DFT results

Hg3Ga2Te5Br2 (space group C2) / r2SCAN+rVV10 / magnetic moment 0.00 μB/atom
sodium lanthanum tungsten oxide NaLaW2O6 (space group #225) / r2SCAN, from the Fermi surface / mean plasma frequency 5.07 eV
Ti3Se4S2 (space group P-3m1) / isotropic Eliashberg theory in PBEsol / superconducting temperature by isotropic Eliashberg theory 0.3 K
rubidium scandium indium oxide Rb2ScInO4 (space group #10), gap: HSE06 / the Bethe-Salpeter equation (on r2SCAN's bands) / binding energy of the lowest singlet exciton by the Bethe-Salpeter equation 0.367 eV / height of the first bright exciton above the lowest singlet 0.000 meV / separation of the lowest singlet from the first that isn't dark 0.000 meV
Rb4P21I (space group Cmcm) / r2SCAN+rVV10 / volume 27.4 Å³/atom [lab value: volume = 27.29 Å³/atom (diffraction)]
lead metaniobate (space group #162) / HSE06 hybrid DFT / volume 14.5 Å³/atom [lab value: PbNb2O6 (R3m): volume = 13.62 Å³/atom (diffraction)]
strontium osmium hydride Sr2OsH6 (space group #225) / HSE06 hybrid DFT / calculated band gap 3.69 eV
cesium hydride (space group #221) / HSE06 hybrid DFT / calculated least direct gap 3.65 eV [lab value: CsH (Fm-3m): band gap = 4.4 eV (at zero pressure)]
S3O8 (space group #1) / r2SCAN+rVV10 / formation energy -1.12 eV/atom
Ag2GeBr6 (space group #12) / r2SCAN+rVV10 / magnetic moment 0.00 μB/atom
Th2Sb2AsS (space group P4mm) / r2SCAN meta-GGA / resistivity at 300 K of a square wire 8 nm wide in r2SCAN 28.9 μΩ cm
TlGeBrF2 (space group P21/m) / r2SCAN+rVV10 / magnetic moment 0.00 μB/atom